Simulation summary

Ti2GaAl (space group Cmmm, #65), +1.5% uniaxial strain along [010] by DFT (PBEsol) → atomic volume 15.5 Å³ per atom
PbPdCo2O4 (space group P2/m, #10), +0.75% uniaxial strain along [010] by DFT (PBEsol) → lattice parameter along the a axis 4.862 Å, b 2.936 Å, c 6.541 Å, mass per unit volume 9.082 g/cm³, mean distance to the closest neighbouring atom 1.969 Å, minimum first-shell distance around O 1.846 Å
GeSi5C6 (space group P3m1, #156), -1.5% biaxial strain in the (0001) plane by GFN1-xTB (tight binding) → frequency of the lowest Γ-point optical mode (negative values denote imaginary frequencies) 102.8 1/cm
In4As3Sb (space group Pc) by PBE+D3 (remark: doubtful: it includes the strain energy of another functional's geometry) → configurational energy (I-42m ordering taken as zero) 1.365 meV per atom
SiGe (space group R-3m, #166), +2% biaxial strain in the (0001) plane by DFT (PBE) → strain perpendicular to the (0001) plane -0.707 %
NaYGe2O6 (space group P4/mmm, #123) by DFT (PBEsol) → CBM effective mass 0.21 mₑ
RuCo7 (space group Amm2, #38), +1% uniaxial strain along [010] by DFT (PBE) → lattice parameter along the a axis 2.525 Å, b 8.219 Å, c 8.720 Å, mass per unit volume 9.426 g/cm³, mean distance to the closest neighbouring atom 2.471 Å, minimum first-shell distance around Ru 2.525 Å
Mg3SSe2 (space group Imm2, #44) by DFT (LDA) → CBM effective mass 0.19 mₑ
rock salt AgCl by PET-OMat-S (machine-learned potential) → K_0 42 GPa; vs experimental value: bulk modulus 44 GPa
Ta3Ru5B2 (space group P4/mbm, #127) by DFT (PBE) → D(E) averaged from about 0.4 eV below to about 0.4 eV above E_F 0.250 states/eV per atom
HfZr4AlN6 (space group Pm, #6) by MACE-MPA-0 (machine-learned potential) → atomic volume 11.6 Å³ per atom
WTeSe, free-standing 2D crystal by DFT (PBE) → ΔE_f -0.28 eV/atom